Calculated properties

Q: What does r2SCAN give for orthorhombic MgCa₃ (Cmcm, orthorhombic)?
A: The volume is 38 Å³ per atom.

Q: What does PBEsol give for In6GaSb7 (R3)?
A: The volume is 34 Å³ per atom.

Q: What does vdW-DF-cx give for hexagonal GeSe (germanium(II) selenide) (P6₃/mmc, hexagonal) (at p = 2 GPa)?
A: The volume is 23 Å³ per atom.
In the lab, GeSe (Pnma) at ambient pressure shows a volume of 22.57 Å³/atom (diffraction).

Q: What does LDA give for tetragonal Ga₂ZnCu₉ (P4/mmm, tetragonal)?
A: The volume is 12 Å³ per atom.

Q: What does PBEsol give for rhombohedral Ga₄CuRu₃ (R3̄m, rhombohedral)?
A: The volume is 13 Å³ per atom.

Q: What does PBEsol give for Ba2NdRuO6 (Fm-3m)?
A: The volume is 14 Å³ per atom.

Q: What does r2SCAN give for HoBi2O4Cl (P4/mmm)?
A: The volume is 17 Å³ per atom.
Measurements on it find a volume of 16.46 Å³/atom (diffraction).

Task: estimate the PBEsol result for orthorhombic VRu₂O₆ (Cmmm, orthorhombic).
Answer: volume 10 Å³ per atom